Within GGA-PBEsol, Ti$_5$NbZn$_6$(001) [Immm] (17.8 Å thick film) is found to have a surface formation energy of 1.87 J m⁻². Within r2SCAN meta-GGA, Sc$_4$AsTe$_3$(100) [I4/mmm] (8.5 Å thick film) (remark: doubtful) is found to have a N(E) within ~0.2 eV of E$_F$ of 0.606 states/eV per atom. Measurements on La2MoO6 (I41/acd) find an optical gap of 3.65 eV (at an unstated temperature, by reflection spectroscopy, on a powder). Within HSE06 hybrid DFT, Mo-site Co in La$_2$MoO$_6$ [I4$_1$/acd] (on 1 of 4 sublattice sites) is found to have a calculated largest spacing between adjacent energy levels near the Fermi level of 1.413 eV, a calculated gap between the highest occupied and lowest unoccupied levels of 1.329 eV, a M$_{tot}$ per cell of 1 Bohr magnetons and a largest atomic spin magnetic moment of 0.659 Bohr magnetons. A neutral Cd vacancy (next to 3 S and 1 Se) in Cd3SSe2 [P63mc] (48-atom cell) was studied in GGA-PBEsol, where its calculated largest spacing between adjacent energy levels near the Fermi level equals 0.692 eV and its calculated gap between the highest occupied and lowest unoccupied levels equals 0.000 eV. Mg substituting for Al in In2Ga3AlSb6 [Pm] (1 in 4) was studied in TM, where its calculated gap between the highest occupied and lowest unoccupied levels equals 0.000 eV. Y$_2$IrGa$_3$ [P6$_3$/mmc] was studied in MACE-MPA-0 (machine-learned potential), where its G$_{Hill}$ equals 52.20 GPa, its VRH-averaged elastic modulus E equals 134.4 GPa, its C11 equals 157.7 GPa, its C12 equals 70.25 GPa, its C13 equals 77.12 GPa and its C33 equals 189.2 GPa. The (100) surface of TbAgTe2 [P-421m] (6.9 Å film) was studied in GGA-PBEsol (remark: not the ground state), where its surface formation energy equals 0.40 J m⁻². Within PET-MAD-S 1.6+D3(BJ) (machine-learned potential), the (11-20) surface of MgCdSTe [R3m] (10.8 Å film) is found to have a surface formation energy of 0.43 J m⁻². Within TASK, the (010) surface of Ba2Se3 [P-1] (14.7 Å film) is found to have an ionization energy of 3.41 eV. An atomically thin sheet of BiSF [P3m1] (1L) was studied in HSE06+D3, where its cleavage energy E$_{cl}$ equals 0.24 J m⁻². Mg5In6Ga [Immm] was studied in MACE-MPA-0 (machine-learned potential), where its K$_0$ equals 39 GPa. Within r2SCAN meta-GGA, Cr2Rh3Pt4 [C2/m] (remark: not the ground state; doubtful) is found to have an a of 8.630 Å, a unit-cell parameter b of 3.877 Å, a lattice parameter c of 8.171 Å, a ρ of 15.27 g/cm³, an average nearest-neighbor distance of 2.690 Å and a β angle of the conventional unit cell of 108.4 degrees. Within r2SCAN+D3(BJ)-ATM, Zr$_3$N(11$\bar{2}$0) [R$\bar{3}$c] (14.0 Å thick film) is found to have a surface formation energy of 2.54 J m⁻². RbCO$_2$(010) [Pbam] (16.9 Å thick film) was studied in HSE06 hybrid DFT (remark: doubtful: it includes the strain energy of another functional's geometry), where its surface formation energy equals 1.63 J m⁻². Within SevenNet-l3i5 (machine-learned potential), Ga-site In in HfPtGa [P$\bar{6}$2c] (on 1 of 12 sublattice sites) is found to have a substitution energy of 0.64 eV. Sn substituting for As in Sc5As4S [I4/m] (1 in 16) was studied in HSE06 hybrid DFT, where its N(E) within ~0.4 eV of E$_F$ equals 0.160 states/eV per atom. Within GGA-PBEsol, neutral Fe on the Ti site (13-fold site) in Ti$_3$Fe$_2$Al [P4/mmm] (simulation box of 24 atoms) is found to have a N(E) within ~0.4 eV of E$_F$ of 0.779 states/eV per atom, a spin polarization P close to the Fermi level of -4.19 %, a M$_{tot}$ per cell of 2.558 Bohr magnetons and a largest atomic spin magnetic moment of 2.110 Bohr magnetons. Experimentally, undoped AgAlO2 (orthorhombic β, Pna21) has a band gap of 2.95 eV. Al-site Pt in AgAlO$_2$ [P6$_3$/mmc] (25% Pt doping) was studied in HSE06 hybrid DFT, where its calculated largest spacing between adjacent energy levels near the Fermi level equals 1.030 eV and its calculated gap between the highest occupied and lowest unoccupied levels equals 0.000 eV. Within vdW-DF3-opt2, Sc$_2$Ge(001) [P4/nmm] (22.3 Å thick film) is found to have a N(E) within ~0.2 eV of E$_F$ of 0.732 states/eV per atom. Experimentally, Ga2SeTe2 (defect zincblende, vacancies without long-range order, F-43m) has a band gap of 1.27 eV (optical transmission and reflectance). Within PBEsol+D3, Ga$_2$SeTe$_2$ [Cc] is found to have a calculated largest spacing between adjacent energy levels near the Fermi level of 1.155 eV and a calculated gap between the highest occupied and lowest unoccupied levels of 1.155 eV. Within r2SCAN+SOC, the neutral Fe vacancy in ZrFeNiSi$_2$ [I$\bar{4}$m2] (simulation box of 25 atoms) is found to have a N(E) within ~0.4 eV of E$_F$ of 0.495 states/eV per atom. Se-site Sb in fischesserite (Ag$_3$AuSe$_2$) (on 1 of 8 sublattice sites) was studied in PET-OMAD-S (machine-learned potential), where its substitution energy equals 0.69 eV. Ni substituting for Cu in Cu3Zn [Pm-3m] (1 in 24) was studied in r2SCAN meta-GGA, where its N(E) within ~0.4 eV of E$_F$ equals 0.286 states/eV per atom. A (11-20) film of NiAuIn2 (about 8 Å thick, with Al for the outermost In) was studied in GGA-PBEsol, where its E$_{vac}$ − E$_F$ equals 4.47 eV. Ag-site Cd in MgAg$_2$SnSe$_4$ [I$\bar{4}$2m] (on 1 of 10 sublattice sites) was studied in GGA-PBEsol, where its substitution energy equals -0.41 eV. Cs$_2$NaTiCl$_6$(110) [Fm$\bar{3}$m] (14.6 Å thick film) was studied in r2SCAN meta-GGA, where its ionization energy equals 4.60 eV. Within r2SCAN+rVV10, the neutral Sn vacancy in SnClI [Pnma] (simulation box of 24 atoms) is found to have a mean outward displacement of first-shell atoms from the defect site of 0.046 Å and a largest displacement magnitude among host-lattice atoms of 1.007 Å. Within PET-MAD-S 1.6 (machine-learned potential), In$_2$Al [C2/c] (remark: doubtful) is found to have an enthalpy of formation of 0.07 eV atom⁻¹. A neutral Y vacancy (site 2 of 3) in Y5Rh2Sn [Fmmm] (32-atom cell, from the pure elements) was studied in GGA-PBEsol, where its formation energy E$_f$ equals 2.31 eV. NaSrBi(10$\bar{1}$0) [P$\bar{6}$2m] (21.6 Å thick film) was studied in WC, where its electron affinity (EA) equals 2.10 eV. Within MS-B86bl, the (11-20) surface of Mg4PtPdGe2 [P-6m2] (8.8 Å film) is found to have a N(E) within ~0.2 eV of E$_F$ of 0.214 states/eV per atom. NiCu$_{15}$ [P$\bar{6}$m2] was studied in DFT-LDA, where its N(E) within ~0.4 eV of E$_F$ equals 0.362 states/eV per atom.